PBEsol+D3 run on MgSbSe3 [R-3] finished: calculated band gap = 0.7 eV
r2SCAN meta-GGA run on RhPdZnGa [F-43m], (110) surface, 4.2 Å film finished: calculated band gap = 0.0 eV
MS-PBEl run on monoclinic VNbAs2Te2 [C2/c, no. 15] finished: calculated band gap = 0.0 eV
r²SCAN+D3(BJ) run on monoclinic WTiO3(001) [C2/m, no. 12], 13.3 Å thick layer finished: calculated band gap = 0.0 eV
BEEF-vdW run on tetragonal PdV(001) [P4/nmm, no. 129], 17.8 Å thick layer finished: calculated band gap = 0.0 eV
r²SCAN+D3(BJ)-ATM run on ilmenite-type zinc metatitanate(10-11) [R-3, no. 148], 16.7 Å thick layer finished: calculated band gap = 3.2 eV [expt.: bulk ZnTiO3 (R-3): band gap 3.1 eV]
GW (G0W0 from PBE) run on orthorhombic CoPTe(010) [Pca2_1, no. 29], 5.8 Å thick layer finished: calculated band gap = 1.0 eV
HSE06 hybrid DFT run on monoclinic ordered Mg0.25Zn0.75S(010) [Cm, no. 8], 7.7 Å thick layer finished: calculated band gap = 3.9 eV [expt.: Mg0.25Zn0.75S (alloy, P63mc): band gap 3.95 eV (film, 300 K, optical transmission)]
DFT-LDA run on Ag4AuSnBiSb [I212121] finished: calculated band gap = 0.0 eV
r2SCAN meta-GGA run on monoclinic BiSc6Sb2Se3 [C2/m, no. 12] finished: calculated band gap = 0.0 eV
HSE06 hybrid DFT run on U3O8 [P-31m] (remark: doubtful) finished: calculated band gap = 0.0 eV [expt.: U3O8 (Amm2): band gap 1.89 eV (film, UV-vis spectroscopy)]
HISS run on orthorhombic GaLuO3(100), 11.0 Å thick layer finished: calculated band gap = 5.0 eV
HSE06 hybrid DFT run on tetragonal LaBa4O5(100) [I4, no. 79], 12.8 Å thick layer finished: calculated band gap = 0.0 eV
HSE06 hybrid DFT run on hexagonal RhMg2(10-10) [P-62m, no. 189], 6.5 Å thick layer finished: calculated band gap = 0.0 eV
HSE06 hybrid DFT run on orthorhombic PdK2Te2 [Immm, no. 71] finished: calculated band gap = 0.9 eV
HSE06 hybrid DFT run on orthorhombic PtIrZr2Si2(100) [Pmn2_1, no. 31], 5.8 Å thick layer finished: calculated band gap = 0.0 eV
GGA-PBEsol run on rhombohedral Ga3Y(10-11) [R-3m, no. 166], 10.4 Å thick layer finished: calculated band gap = 0.0 eV
GGA-PBEsol run on monoclinic Cd3MgS2Te2 [Cm, no. 8] finished: calculated band gap = 0.8 eV
GW (G0W0 from PBE) run on monoclinic Ru2SbAsS2 [P2_1, no. 4] finished: calculated band gap = 1.4 eV
HSE06 hybrid DFT run on Ti2W2C3 [C2/m], (001) surface, 15.4 Å film finished: calculated band gap = 0.0 eV
v2-sregTM run on Ba3Mg4Au4 [Immm] finished: calculated band gap = 0.0 eV
HSE06 hybrid DFT run on ordered YAs0.5Sb0.5, thin film exposing the (11-20) face, roughly 8 angstroms thick, using the ordered phase's crystallographic axes, outermost yttrium atoms replaced by lutetium finished: calculated band gap = 0.3 eV
r²SCAN+rVV10 run on tetragonal bismuth niobate (BiNbO4) [I4_1/a, no. 88], (001) slab, 8.4 Å thick layer finished: calculated band gap = 3.0 eV [expt.: BiNbO4 (Pnna): optical gap 3.08 eV (at an unstated temperature, by diffuse reflectance, on a polycrystal)]
r²SCAN+rVV10 run on CoPt2Ni4 [R3m] finished: calculated band gap = 0.0 eV
DFT-LDA run on cubic AlPtLi2(110) [F-43m, no. 216], 12.7 Å thick layer finished: calculated band gap = 0.0 eV
DFT-LDA run on monoclinic Al4PtRhCo [C2/m, no. 12] finished: calculated band gap = 0.0 eV
vdW-DF-cx run on monoclinic BiIn3Te(010) [P2_1/m, no. 11], 4.7 Å thick layer finished: calculated band gap = 0.0 eV
HSE12 run on HfTi3C2N2 [R3m] finished: calculated band gap = 0.0 eV
r2SCAN meta-GGA run on KTlCdSnTe4 [I222], (010) surface, 12.6 Å film finished: calculated band gap = 1.6 eV
HSE06 hybrid DFT run on hexagonal PbMgSSe(11-20) [P-6m2, no. 187], 4.0 Å thick layer finished: calculated band gap = 2.8 eV
r2SCAN meta-GGA run on TiWCu, (100) film, about 8 Å thick (on the ordered crystal's own axes), with Ni for the outermost Cu finished: calculated band gap = 0.0 eV
optPBE-vdW run on Nb3MoRu [Cmcm], (110) surface, 8.7 Å film finished: calculated band gap = 0.0 eV